Computed values

MoTaS3Se (space group Pmc21, no. 26), freestanding sheet, 2 monolayers | rVV10 | calculated band gap 0.00 eV
Y2CuGa (space group Fm-3m), (110) surface, 12.3 Å film | r2SCAN+SOC | surface energy 1.15 J/m²
CuAgF6 (space group R-3, no. 148) | r2SCAN+rVV10 | net moment 0.00 μB per atom
ZnBeTe2 (space group Pmc21, no. 26) | r2SCAN | hole mass (harmonic mean over directions) 0.355 m_e
Al3Cu2Ta3 (space group P3m1, no. 156), (11-20) surface plane, t_film = 10.9 Å | HSE06 | density of states within about 0.2 eV of the Fermi level 0.358 states/eV per atom
SnPdSe2 (space group R-3m, no. 166), (11-20) surface plane, t_film = 3.9 Å | PBEsol+DMFT | largest lasting moment of a d shell in the paramagnet 0.098 μB | largest instantaneous moment of a d shell 0.851 μB | mass enhancement of the quasiparticles 1.103
PtCoLa2Ge4 (space group Amm2, no. 38), (010) surface plane, t_film = 6.4 Å | HSE06 | calculated band gap 0.00 eV
Zn2Hg3Te5 (space group R3m, no. 160), (11-20) surface plane, t_film = 6.7 Å | HISS (remark: doubtful: it includes the strain energy of another functional's geometry) | surface energy 0.22 J/m²
InPt2Gd (space group P63/mmc, no. 194), (10-10) surface plane, t_film = 3.9 Å | HISS (remark: doubtful: it includes the strain energy of another functional's geometry) | surface energy 1.74 J/m²
GaFeV, slab model of the (110) surface, approx. thickness 10 Å, In instead of the outermost Ga | vdW-DF2 | net moment 0.03 μB per atom
Bi3TiBa (space group P63/mmc, no. 194), (10-10) surface plane, t_film = 19.5 Å | BEEF-vdW (remark: doubtful: it includes the strain energy of another functional's geometry) | surface energy 0.28 J/m²
NbYO4 (space group P2/c, no. 13) | PBEsol | volume 12.0 Å³ per atom [experiment: NbYO4 (C2/c): volume = 12.36 Å³/atom (diffraction)]
Sn3TiS2Se6 (space group Cm, no. 8), freestanding sheet, 2 monolayers | r2SCAN+rVV10+SOC (remark: doubtful) | ionization potential 6.22 eV
BiSnAu3Sb (space group Cmcm, no. 63) | HISS | volume 24.0 Å³ per atom
BiMnCsCl6 (space group P312, no. 149), (11-20) surface plane, t_film = 13.7 Å | MACE-MPA-0 (machine-learned potential) | surface energy 0.14 J/m²
CuPS (space group Pnma), (010) surface, 3.5 Å film | HSE06 | ionization potential 5.72 eV
VTc (space group Pm-3m), (110) surface, 6.3 Å film | HSE06 | work function 4.81 eV
Hf5W (space group Cmmm) | r2SCAN | volume 21.1 Å³ per atom
Ta5RhPt4 (space group P4/mmm), (101) surface, 11.1 Å film | r2SCAN | density of states within about 0.2 eV of the Fermi level 0.819 states/eV per atom
Sc3AlO6 (space group C2/m), Zr substituting for Sc (5-fold site), 1 in 12 | PET-OMat-S (machine-learned potential) | substitution energy 0.59 eV
MoCa2O5 (space group C2, no. 5), (100) surface plane, t_film = 4.3 Å | PBEsol | electron affinity 2.18 eV
AgRhSr4 (space group C2/c, no. 15), (010) surface plane, t_film = 14.4 Å | HSE06 | density of states within about 0.2 eV of the Fermi level 0.562 states/eV per atom
AlRh2Ta (space group P4/mmm, no. 123) | PBEsol | lowest optical phonon at the zone centre (negative if imaginary) 133.7 cm⁻¹
PtMgLiSb (space group F-43m, no. 216), (110) surface plane, t_film = 4.6 Å | HSE06 | work function 3.45 eV
ZnMg2O3 (space group P4/mmm, no. 123), cadmium-for-zinc substitution, substitution level 1/8 | TASK | calculated widest gap near the Fermi level 3.285 eV | calculated gap between filled and empty levels 3.285 eV
CrAs2 (space group C2/m, no. 12) | HSE06 | calculated band gap 0.00 eV
CuHfSc (space group I4mm, no. 107), (110) surface plane, t_film = 6.7 Å | r2SCAN | work function 3.42 eV
Al2InLa9 (space group P4/mmm, no. 123) | SCAN+rVV10 | density of states within about 0.4 eV of the Fermi level 1.135 states/eV per atom
CoIr2, slab model of the (110) surface, parent-cubic {100} orientation, with a thickness of about 9 Å | WC | calculated band gap 0.00 eV
Al2InScN4 (space group R-3m, no. 166), oxygen-for-nitrogen substitution (site 1 of 5), 4.17% O-doped | HSE06 | calculated widest gap near the Fermi level 2.388 eV | calculated gap between filled and empty levels 0.000 eV
Co7Mn (space group Fm-3m, no. 225) | r2SCAN | density of states within about 0.4 eV of the Fermi level 0.691 states/eV per atom | spin polarisation near the Fermi level -56.23 % | largest spin moment on one atom 3.380 μB
CoMn3 (space group P63/mmc, no. 194), (0001) surface plane, t_film = 5.8 Å | r2SCAN | surface energy 1.65 J/m²